Computed values

formula & symmetry & theory & result & experiment \\
\hline
ZnCu2GeSe4 & I-4, no. 82 & optB88-vdW & cell length a 5.669 angstrom; c-axis length 11.239 angstrom & a = 5.61 Å (X-ray diffraction) \\
GdScS3 & Pnma & r2SCAN & volume per atom 22 Å³/atom & volume 21.24 Å³/atom (diffraction) \\